{"compound": "triclinic BiTaO4", "system": "Sr atom occupying a Ta lattice site (site 1 of 2), 1 in 4", "method": "DFT (r2SCAN)", "calculated width of the largest electronic gap close to E_F [eV]": 1.847, "calculated energy gap between occupied and unoccupied states [eV]": 0.398, "experiment": "undoped BiTaO4 (P-1): band gap = 2.77 eV (powder, UV-visible diffuse reflectance)"}
{"compound": "ordered ZnCl1.5Br0.5", "space_group": "Pmm2", "method": "r2SCAN+D3(BJ)", "calculated width of the largest electronic gap close to E_F [eV]": 3.621, "calculated energy gap between occupied and unoccupied states [eV]": 3.621}